Computed values

DFT-r2SCAN run on As2IrLa (Pnma) finished: V/N = 21 Å³ per atom
r2SCAN+U run on V3Tc2F15 (P-1) finished: V/N = 13 Å³ per atom
r2SCAN0 run on SiS2 (I4/mcm) finished: V/N = 29 Å³ per atom; vs measured: SiS2 (I-42d): volume = 21.34 Å³/atom (diffraction)
DFT-r2SCAN run on B2Co5Mn3 (P4/mbm) finished: V/N = 10 Å³ per atom